| formula | space group | lab value | theory | directionally averaged Drude plasma energy [eV] |
|---|---|---|---|---|
| 1T-platinum ditelluride | - | plasma energy = 3.43 eV (in the basal plane, at 10 K, from infrared reflectivity, on a single crystal) | r²SCAN, from the Fermi surface | 4.34 |
| La2Ni2In | P4/mbm | - | r²SCAN, from the Fermi surface | 3.62 |
| ordered Zr0.25Ti0.75Al | #123 | - | r²SCAN, from the Fermi surface | 4.00 |
| GeSiZr3 | #65 | - | r²SCAN+rVV10, from the Fermi surface | 3.43 |
| Y3AgAl3 | C2/m | - | r²SCAN, from the Fermi surface | 2.47 |
| RuTi3 | #225 | - | r²SCAN, from the Fermi surface | 5.07 |
| Ba3O12Ta4 | #229 | - | r²SCAN, from the Fermi surface | 3.67 |
| AcPd2Si2 | C2/c | - | r²SCAN, from the Fermi surface | 3.68 |
| ScZr4N | C2/c | - | r²SCAN, from the Fermi surface | 2.00 |
| Ca2Ga4La | #71 | - | r²SCAN, from the Fermi surface | 2.84 |
| Cs2Pd2Sn | #166 | - | r²SCAN+rVV10, from the Fermi surface | 3.54 |
| Te6Ti3Tl | #164 | - | r²SCAN, from the Fermi surface | 2.46 |
| As3Nb4 | #63 | - | r²SCAN+rVV10, from the Fermi surface | 2.48 |
| La5Sb4Te | #71 | - | r²SCAN+rVV10, from the Fermi surface | 2.70 |
| CGaHf2 | #194 | - | r²SCAN, from the Fermi surface | 4.26 |
| Ga5Lu3Ni | #189 | - | r²SCAN, from the Fermi surface | 3.05 |